Experimentally, CuAlSe2 (I-42d) has a volume of 21.54 Å³/atom (diffraction).
Q: What does RPBE give for chalcopyrite CuAlSe2?
A: The mean atomic volume is 24 Å³/atom.